DFT results

ZrWTi2C4 (space group R-3m), (0001) biaxial strain, ε∥ = +3%, ε⊥ = 0 by GGA-PBEsol => mean distance to the nearest neighbour 2.228 Å, shortest distance from Ti to its first shell of neighbours 2.218 Å, longest distance from Ti to its first shell of neighbours 2.233 Å
MgCu2-type ZrFe2 by GGA-PBEsol => volume 14 Å³/atom [experiment: volume 14.83 Å³/atom (diffraction)]
β-trisilicon tetranitride (space group P63/m), (0001) in-plane biaxial strain of -0.8% by GGA-PBEsol => volume 10 Å³/atom [experiment: unstrained Si3N4 (P63/m): volume 10.42 Å³/atom (diffraction)]
anatase-type zirconium(IV) oxide, (001) in-plane biaxial strain of +2% by GW (G₀W₀@PBE) => calculated band gap 5.4 eV [experiment: unstrained ZrO2 (phase not stated): band gap 5.6 eV]
MnFe2Pd2Ni7 (space group Pmm2) by GGA-PBE => magnetic moment 1.2 μB/atom
Ru9Rh (space group P-6m2), (0001) in-plane biaxial strain of -2.4% by PET-OMat-S (machine-learned potential) => energy relative to the unstrained cell 32.92 meV/atom, mean in-plane stress, positive in tension -17.24 GPa
Ga3AlO6 (space group R3), (0001) in-plane biaxial strain of +1.6% by RPBE => calculated smallest direct gap 3.375 eV [experiment: Al0.5Ga1.5O3 (alloy, monoclinic beta, C2/m): band gap 5.15 eV (film, XPS energy loss onset)]
Al5P4As (space group Imm2) by SevenNet-l3i5 (machine-learned potential) => bulk modulus 83 GPa
Sb2SeTe2 (space group R3m) by LDA => bulk modulus 47 GPa [experiment: Sb2SeTe2 (R-3m): bulk modulus 44 GPa (powder, high-pressure X-ray diffraction)]
HfSnS2Se2 (space group P3m1) by LDA (VWN) => calculated smallest direct gap 1.187 eV
CdMnSeTe (space group R3m), spins ferromagnetic by WC => magnetic moment 1.2 μB/atom
PbAl2SnO6 (space group Fm-3m) by AM05 => density of states within about 0.2 eV of the Fermi level 0.476 states/eV per atom